* rhombohedral Sn3Si5 (R3m): MACE-MPA-0 (machine-learned potential) second-order elastic constant C44 25.99 GPa, Poisson's ratio from the Hill-averaged bulk and shear moduli 0.327, H_V (empirical estimate) 4.289 GPa, polycrystalline longitudinal elastic wave velocity v_l 5.247 km/s, polycrystalline shear wave velocity 2.661 km/s, elastic-constant Debye temperature T_D 300.9 K
* monoclinic ScInN2 (Cm): HISS conduction-band effective mass 0.29 m0
* tetragonal Rb4OCl2 (I4/mmm): PBEsol formation energy from the elements -1.5 eV/atom
* rhombohedral CdZn4O5 (R3m), +3% (0001) biaxial strain: MACE-MPA-0 (machine-learned potential) (remark: without LO-TO splitting) highest optical phonon frequency at Γ 519 1/cm
* monoclinic AuInTe4 (C2/m), -3% (001) biaxial strain: LDA near-Fermi-level density of states (DOS, window half-width ≈ 0.2 eV) 0.452 states/eV per atom
* RbK2H3 (Immm): HSE06 calculated energy gap 3.7 eV
* tetragonal In2SnPb (I-4m2), uniaxial strain ε = +2% along [010]: PBEsol+D3(BJ) (remark: doubtful) Fermi-surface average of v_F 9.663 10⁵ m/s
* tetragonal SrAgZnGe2 (I-4m2): HSE06 calculated energy gap 0.0 eV
* YAgTe2 (P-3m1): r²SCAN lowest optical phonon frequency at Γ (imaginary shown as negative) 45.03 1/cm
* cubic HfNbAl4 (F-43m): PET-MAD-S 1.6 (machine-learned potential) formation energy from the elements -0.5 eV/atom
* hexagonal CdP2 (P6_3/mmc): LDA (remark: doubtful: it relaxed to a cell whose proportions differ from the given one's by over 8%) volume 19 Å^3/atom; vs expt.: CdP2 (Pna21): volume 23.07 Å³/atom (diffraction)
* Ti5S4 (I4/m): SOGGA near-Fermi-level density of states (DOS, window half-width ≈ 0.4 eV) 0.712 states/eV per atom
* orthorhombic Pt2IrZn (Cmmm): LDA calculated energy gap 0.0 eV
* tetragonal WO3 (P4/ncc), +2% (001) biaxial strain: TASK (remark: doubtful: the cell's symmetry or starting geometry may have kept it from a lower structure) calculated energy gap 1.3 eV; vs expt.: unstrained WO3 (P21/c): band gap 2.7 eV
* tetragonal NiCu2Pt (P4/mmm): HSE06 (remark: doubtful: it includes the strain energy of another functional's geometry) formation energy from the elements 0.0 eV/atom
* tetragonal TiNbPd2 (P4/mmm): MACE-MPA-0 (machine-learned potential) lowest optical phonon frequency at Γ (imaginary shown as negative) 112.2 1/cm
* tetragonal SrTa2O6 (P4/mmm): GW (G₀W₀@r²SCAN) calculated minimum vertical band gap 4.286 eV; vs expt.: SrTa2O6 (orthorhombic, Pnma): band gap 4.4 eV
* rhombohedral Al3C (R-3m): PET-OMat-S (machine-learned potential) volume 14 Å^3/atom
* InAl3P4 (P-43m), on the lattice of InAl3As4: DD-RSH-CAM calculated minimum vertical band gap 2.401 eV
* cubic La2IrRh (Fm-3m): PBEsol formation energy from the elements -0.5 eV/atom
* tetragonal Tl2CdZnF6 (P4/mmm), +1.2% (001) biaxial strain: DD-RSH-CAM+SOC calculated minimum vertical band gap 6.567 eV
* trigonal Zr3S4Te2 (P-3m1), +0.5% (0001) biaxial strain: r²SCAN+rVV10 (0001) out-of-plane strain -0.275 %
* hexagonal LaAuGe (P-6m2): PBEsol+SOC calculated energy gap 0.0 eV
* orthorhombic MgSn2S2Se (Immm): HSE06 ρ_calc 4.815 g/cc, mean nearest-neighbour distance 2.772 Å, lattice constant a 3.993 Å, unit-cell edge length b 5.733 Å, lattice parameter c 12.20 Å, mean Sn-site bond distance (CN = 6) 2.926 Å